Calculated properties

| compound | space group | system | method | result | lab value |
|---|---|---|---|---|---|
| TiMoSi4 | No. 22 | - | PBEsol | a-axis length 4.653 angstrom; cell parameter along the b axis 8.185 angstrom; lattice constant c 8.519 angstrom; ρ 5.244 g/cm³; mean NN distance 2.503 angstrom | - |
| ordered In0.6Ga0.4P0.4As0.6 | No. 160 | (0001) in-plane biaxial strain of +0.5% | r2SCAN | a-axis length 4.155 angstrom; lattice constant c 50.77 angstrom; ρ 5.059 g/cm³; mean NN distance 2.501 angstrom; min. Ga–1NN distance 2.445 angstrom; longest Ga–neighbour distance in the first coordination sphere 2.518 angstrom | - |
| AlIn5As6 | Cm | -2% uniaxial strain along [010] | PBEsol | a-axis length 7.415 angstrom; cell parameter along the b axis 12.49 angstrom; lattice constant c 7.415 angstrom; ρ 5.406 g/cm³; mean NN distance 2.551 angstrom; min. As–1NN distance 2.465 angstrom | - |
| Zr5C2N3 | R-3m | - | PBEsol | a-axis length 3.257 angstrom; lattice constant c 39.85 angstrom; ρ 7.104 g/cm³; mean NN distance 2.285 angstrom | - |
| HfSiS | No. 129 | (001) in-plane biaxial strain of +2% | PBEsol | a-axis length 3.573 angstrom; lattice constant c 7.826 angstrom; ρ 7.933 g/cm³; mean NN distance 2.620 angstrom; min. Hf–1NN distance 2.666 angstrom; longest Hf–neighbour distance in the first coordination sphere 2.776 angstrom | unstrained HfSiS (tetragonal PbFCl type, P4/nmm): a = 3.52, c = 8 Å |
| HgZn2S3 | P3m1 | - | r2SCAN | a-axis length 3.908 angstrom; lattice constant c 19.59 angstrom; ρ 5.480 g/cm³; mean NN distance 2.377 angstrom; min. S–1NN distance 2.317 angstrom; longest S–neighbour distance in the first coordination sphere 2.530 angstrom | - |
| ordered Zn0.5Hg0.5S0.75Se0.25 | No. 25 | under uniaxial strain of -0.8% in the [100] direction | PBE | a-axis length 4.044 angstrom; cell parameter along the b axis 8.103 angstrom; lattice constant c 5.895 angstrom; ρ 6.079 g/cm³; mean NN distance 2.446 angstrom; min. Se–1NN distance 2.471 angstrom | - |
| β-FeB | Pnma | - | PBE | a-axis length 5.410 angstrom; cell parameter along the b axis 2.946 angstrom; lattice constant c 3.995 angstrom; ρ 6.952 g/cm³; mean NN distance 1.965 angstrom; min. B–1NN distance 1.792 angstrom | a = 5.51, b = 2.95, c = 4.06 Å (powder, room-temperature XRD, on the paper's own axes), density = 6.73 g/cm³ (orthorhombic) |